First-principles data

Q: What does r²SCAN give for Sc6CoRu5 in Immm?
A: The V/N is 16.2 Å³/atom.

Task: estimate the r²SCAN result for MnGaAl in No. 129.
Answer: V/N 14.5 Å³/atom

Q: What does r²SCAN give for SrZnGe in P63/mmc?
A: The V/N is 24.4 Å³/atom.

Task: estimate the GGA-PBEsol result for PbZr2O2 in No. 139.
Answer: V/N 15.9 Å³/atom

Task: estimate the r²SCAN result for MgCo6P4 in No. 187.
Answer: V/N 11.2 Å³/atom
As measured, it has a volume of 11.62 Å³/atom (diffraction).

Task: estimate the r2SCAN+rVV10 result for Sr4Ga3Ge in No. 25.
Answer: V/N 30.1 Å³/atom

Task: estimate the r2SCAN+rVV10 result for BaCuSeF in No. 129.
Answer: V/N 20.1 Å³/atom

Task: estimate the r²SCAN result for GdNiO3 (gadolinium nickelate) in No. 62.
Answer: V/N 10.8 Å³/atom

Q: What does r²SCAN give for Hf5O2 in C2/c?
A: The V/N is 16.3 Å³/atom.

Q: What does r2SCAN0 give for Hf7TcO16 in No. 225?
A: The V/N is 10.5 Å³/atom.

Task: estimate the r²SCAN result for HfTi2N in No. 20.
Answer: V/N 15.0 Å³/atom

Q: What does r²SCAN give for Mg2MnWO6 in No. 14?
A: The V/N is 10.6 Å³/atom.